Computed values

| Formula | Space group | System | Theory | Volume per atom [Å³/atom] | observed |
|---|---|---|---|---|---|
| ScZrCu₂ | P4mm | - | HSE | 18 | - |
| Cd₅S₄Se | R3m | at p = 2 GPa | DFT-LDA | 24 | - |
| MnSc₂S₂Se₂ | P1 | - | r2SCAN+rVV10 | 26 | - |
| SnSi5 | P3m1 | - | GGA-PBEsol | 22 | - |
| ScTaN2 | R3m | - | SevenNet-0 (machine-learned potential) | 11 | - |
| MgCd₃S₂Te₂ | Fmm2 | - | PET-OMAD-S (machine-learned potential) | 29 | - |
| Ga₄SSe₃Te₂ | R3m | - | rVV10 | 24 | - |
| Zn₃SSeTe | Imm2 | - | WC | 24 | - |
| Pt3Rh | Pm-3m | at 2 GPa | vdW-DF-C09 | 15 | - |
| Ba₂ZnF₆ | P-3m1 | +1.5% [0001] uniaxial strain | r²SCAN | 15 | - |
| NbPt2 | Immm | - | GAM | 16 | volume 15.60 Å³/atom (diffraction) |
| Mn₄GaAl | Cmmm | - | HSE | 11 | - |
| Na₃BiS₄ | I-43m | - | r2SCANh | 23 | - |
| ZrNi₂Hg₃ | P6/mmm | - | r²SCAN | 18 | - |
| Ti₃Ru | Immm | (001) in-plane biaxial strain of +1% | r²SCAN | 16 | - |
| YLuV₂Se₈ | I-4 | - | BLYP | 27 | - |